Computed values

We ran r²SCAN+rVV10 on ZnGaSnSb3 (Cm) (remark: without spin-orbit coupling) and found that its calculated band-gap energy is 0.2 eV.

When triclinic FeCN$_{4}$H$_{7}$S (#2) is calculated with r²SCAN+rVV10, the max. atomic moment is 3.17 Bohr magnetons, the μ_0M_s is 0.00 T and the lowest energy among non-FM spin configurations, referenced to FM is -431 meV per magnetic atom.

We ran r2SCAN on monoclinic Ce$_{2}$MnSe$_{4}$ (#4) and found that its atomic volume is 28 Å^3/atom.

We ran r2SCAN on Pt4Si (Pmma) and found that its calculated band-gap energy is 0.0 eV.

When orthorhombic RePdP$_{2}$ (#26) is calculated with r²SCAN+rVV10, the magnetic moment is 0.0 μ_B/atom.

When rhombohedral Ca$_{3}$LaGaSb$_{4}$ (#161) is calculated with r2SCAN, the density is 4.78 g/cm³, the formation energy ΔE$_{cp}$ relative to the most competing phases is 18 meV per atom and the E$_{coh}$ is 3.67 eV/atom.

We ran r2SCAN on the (001) face of orthorhombic Cs$_{3}$SI (#63) and found that its E$_{surf}$ is 0.2 J/m².

When WBi (P63/m) is calculated with r²SCAN+rVV10, the magnetic moment is 0.0 μ_B/atom.

We ran r²SCAN+U on tetragonal vanadium dioxide (VO$_{2}$) (#129) and found that its atomic volume is 11 Å^3/atom. Experimentally, VO2 (P21/c) has a volume of 9.84 Å³/atom (diffraction).

We ran r2SCAN on ZrNbAl (Pmm2) and found that its E$_{f}$ is -0.3 eV/atom.

We ran r2SCAN on the (021) face of orthorhombic MnCoAl (#63) and found that its work function φ is 3.9 eV.

We ran r²SCAN+rVV10 on trigonal Nb$_{2}$Ni$_{3}$P$_{4}$ (#164) and found that its E$_{f}$ is -0.7 eV/atom.

We ran HSE06 on olivine-type beryllium aluminate and found that its atomic volume is 8 Å^3/atom. Experiment gives it a volume of 8.12 Å³/atom (298 K, diffraction).

We ran r²SCAN+U on orthorhombic ZnNiBO$_{4}$ (#62) (remark: the magnetic order is undecided) and found that its magnetic moment is 0.1 μ_B/atom.

We ran DD-RSH-CAM with spin-orbit coupling on triclinic ScSn$_{2}$SbS$_{6}$ (#1) and found that its calculated band-gap energy is 1.6 eV.

When monoclinic Cr$_{2}$VO$_{5}$ (#15) is calculated with r²SCAN+U, the E$_{f}$ is -2.4 eV/atom.